WSe2 [P-6m2] | r²SCAN+rVV10 shifted to the HSE06 gap | refractive index at 589 nm (across c): 4.60 | refractive index at 589 nm (along c): 2.93; vs expt.: WSe2 (P63/mmc): refractive index 3.99 (at 1550 nm, in the basal plane, spectroscopic ellipsometry), refractive index 4.5
SrAs2O6 [P-31m] | r²SCAN | shear modulus: 65.7 GPa | Young's modulus: 168 GPa | Poisson ratio: 0.28 | density: 4.93 g/cm³ | hydrostatic bulk modulus: 117 GPa | universal anisotropy index: 1.4
Sc3MgIr2 [P4/mmm] | r²SCAN | colour CIELAB (L*): 75 | colour CIELAB (a*): 2 | colour CIELAB (b*): 6 | colour CIELAB (C*): 6
Sc3GeSe2 [Immm] | r²SCAN | states at the Fermi level per eV per atom of its element (Sc 3d): 0.53 | states at the Fermi level per eV per atom of its element (Ge 4s): 0.003 | states at the Fermi level per eV per atom of its element (Ge 4p): 0.091 | states at the Fermi level per eV per atom of its element (Se 4p): 0.049
Na6O(PO4)Cl [F-43m] | r²SCAN | electrons per atom (filled shells, P 3p): 1.1 | band centre from the valence band top (filled shells, P 3p): -5.71 eV | electrons per atom (filled shells, O 2p): 5.2 | band centre from the valence band top (filled shells, O 2p): -2.66 eV | electrons per atom (filled shells, Cl 3p): 5.7 | band centre from the valence band top (filled shells, Cl 3p): -2.63 eV
FePd8Au3 [P-1] | r²SCAN | sizes of spin moments (with spin-orbit coupling, Fe): 3.63 μB | sizes of spin moments (with spin-orbit coupling, Pd): 0.19 μB | net spin moment (with spin-orbit coupling): 5.12 μB per formula unit
Tl3SmSc2Te6 [C2/m] | r²SCAN+rVV10 shifted to the HSE06 gap | refractive index at long wavelengths: 3.14 | electronic permittivity: 9.84 | refractive index at 589 nm: 3.84 | birefringence at long wavelengths: 0.090 | birefringence at 589 nm: 0.040 | onset of direct absorption at 1 per μm: 1.80 eV
Cs3In2I7 [I4/mmm] | r²SCAN+rVV10 | interband ε2 (3 eV): 1.1 | interband ε2 (5 eV): 3.5